formula, symmetry, system, observed, theory, calculated band-gap energy [eV]
Ga₂Se₃, "P6₁22, hexagonal", "(0001) facet, 16.0 Å thick film", bulk Ga2Se3 (phase not stated): band gap 1.9 eV, PBE+D4, 1.0
BiBr₃, "P3̄1m, trigonal", "atomically thin sheet, 2 layers thick", -, PBE+D3(BJ), 2.8
PtSeTe, "P3m1, trigonal", "atomically thin sheet, 3 layers thick", -, PBE, 0.0
GaAl₂N₃, "P3̄m1, trigonal", "(112̄0) facet, 8.7 Å thick film", "GaAl2N3 (alloy, P63mc): band gap 4.87 eV (film, optical transmittance and reflectance)", PBEsol, 0.6
InAl₂P₃, -, "slab model of the (010) surface, roughly 12 Å in thickness, a {110} face of the cubic parent, outermost phosphorus substituted with arsenic", -, HSE06@PBE, 1.7
B1 PbTe, -, "(001) facet, 9.7 Å thick film", "bulk PbTe (cubic, Fm-3m): band gap 0.31 eV (298 K)", HSE06, 1.2
rock salt CdSe, -, -, "CdSe (α, P63mc): band gap 1.74 eV (298 K)", revPBE, 0.0
BaCO₃, "Pnma, orthorhombic", "(001) facet, 13.3 Å thick film", -, HSE06@PBE, 4.9
PbZnO2, P3121, -, -, PBEsol, 1.8
LaYSi, "I4/mmm, tetragonal", -, -, optB88-vdW, 0.0
alpha-cristobalite SiO₂, -, "(100) facet, 5.0 Å thick film", "bulk SiO2 (quartz, P3121): band gap 9.0 eV (approximate)", MS2, 6.3
SnSi2Ge3, Imm2, -, -, HSE06@PBE, 0.8
w-BN, P63mc, "(10-10) surface, 6.6 Å film", "bulk BN (hexagonal, P63/mmc): band gap 5.97 eV (single crystal)", HSE06@PBE, 5.5
alpha-CdSO₄, "Pmn2₁, orthorhombic", "(100) facet, 13.0 Å thick film", -, HSE06@PBE, 4.9
SrZrAl₂Ge₂, "Imm2, orthorhombic", "(010) facet, 8.5 Å thick film", -, PBE, 0.0
Pd₄S, "P4̄2₁c, tetragonal", -, -, PBE+rVV10L, 0.0